DFT results

1. Mo3Ru2Ni (space group P-6m2): PBEsol+SOC mean density of states in a window of roughly ±0.2 eV centred on E<sub>F</sub> 0.883 states/eV per atom
2. InCdSbS (space group R3m): HSE06 calculated energy gap 0.27 eV
3. thiourea (space group P4/nmm): GLLB-SC calculated energy gap 6.44 eV
4. In<sub>2</sub>Ti<sub>6</sub>O (space group P-3m1), relaxed from P-3m1: PBEsol mean density of states in a window of roughly ±0.2 eV centred on E<sub>F</sub> 1.112 states/eV per atom
5. W3Co2Al3 (space group P-62m), +1.2% biaxial strain in the (11-20) plane: MACE-MPA-0 (machine-learned potential) mean atomic volume 14.2 Å3/atom
6. PbS<sub>2</sub>O<sub>8</sub> (space group C2/m): r2SCAN electron effective mass m* 1.10 m_0
7. Pd<sub>3</sub>MnTi<sub>4</sub> (space group P4/mmm): LDA formation energy -0.54 eV/atom
8. WRuNi2 (space group I4/mmm): PBEsol elastic Debye temperature θ<sub>D</sub> 437.7 K
9. InAuZr (space group P-42m): optB86b-vdW (remark: doubtful: it includes the strain energy of another functional's geometry) formation energy -0.25 eV/atom
10. PtHfSr<sub>2</sub>O<sub>6</sub> (space group C2/m): mBJ (remark: doubtful) electron effective mass m* 0.50 m_0
11. CdSe<sub>2</sub> (space group Fm-3m): SevenNet-l3i5 (machine-learned potential) mean atomic volume 24.3 Å3/atom
12. In<sub>2</sub>CF<sub>2</sub> (space group P-3m1): r2SCAN C44 66.88 GPa, Voigt-Reuss-Hill Poisson ratio ν<sub>VRH</sub> 0.312, longitudinal wave velocity of the polycrystalline aggregate 5.364 km/s, aggregate shear-wave velocity V<sub>S</sub> 2.803 km/s, elastic Debye temperature θ<sub>D</sub> 395.5 K
13. Al<sub>4</sub>Ir<sub>6</sub>Rh<sub>3</sub>Ag<sub>3</sub> (space group Cm), at p = 6 GPa: vdW-DF2 calculated energy gap 0.00 eV
14. Ag<sub>6</sub>AsPO<sub>8</sub> (space group R3), biaxially strained by -1.5% in the (10-10) plane: PBEsol E<sub>strain</sub> 1.008 meV/atom, average in-plane stress (tensile positive) -0.641 GPa
15. C<sub>6</sub>H<sub>2</sub>Cl<sub>4</sub> (space group P2<sub>1</sub>/c): PBEsol+D3(BJ) (remark: doubtful: it includes the strain energy of another functional's geometry) formation energy -0.11 eV/atom
16. InPd<sub>2</sub>AgAu (space group R3m): OFR2 formation energy -0.08 eV/atom
17. TiHf<sub>3</sub>Se<sub>5</sub>Te<sub>3</sub> (space group P3m1), uniaxial ε_[1-100] = +2.4%, ε<sub>⊥</sub> = 0: r²SCAN+D3(BJ) mean density of states in a window of roughly ±0.4 eV centred on E<sub>F</sub> 0.262 states/eV per atom, E<sub>strain</sub> 4.657 meV/atom, σ (uniaxial, tension positive) 2.346 GPa
18. Sr6Ga2O (space group Fm-3m): PBEsol bulk modulus B 28 GPa
19. Ca<sub>2</sub>SiTe<sub>4</sub> (space group P2<sub>1</sub>/m): M06 calculated energy gap 1.77 eV
20. Ir<sub>2</sub>MoIn (space group P4/mmm): PBEsol mean density of states in a window of roughly ±0.2 eV centred on E<sub>F</sub> 0.482 states/eV per atom, mean Fermi speed 6.369 10⁵ m/s, Voigt–Reuss–Hill shear modulus 113.7 GPa, VRH-averaged elastic modulus E 295.9 GPa, C11 477.0 GPa, C12 111.8 GPa
21. C<sub>5</sub>H<sub>10</sub>N<sub>10</sub>O<sub>2</sub> (space group P-1), at p = 0.5 GPa: r²SCAN+D3(BJ) (remark: doubtful: the cell isn't fully relaxed) mean atomic volume 9.7 Å3/atom; vs experiment: C5H10N10O2 (P-1) at ambient pressure: volume = 10.41 Å³/atom (100 K, diffraction)
22. ST12 germanium: vdW-DF-cx bulk modulus B 63 GPa; vs experiment: bulk modulus = 76 GPa (Ge-III, st12, pressure derivative fixed at 5, compression)
23. Y2Nb2CSi2 (space group C2/m): PET-OMat-S (machine-learned potential) formation energy -0.63 eV/atom
24. Pb<sub>4</sub>Cd<sub>2</sub>Se<sub>3</sub>S<sub>3</sub> (space group P1): WC (remark: doubtful) direction-averaged hole mass m<sub>h</sub> (harmonic mean) 0.330 m_0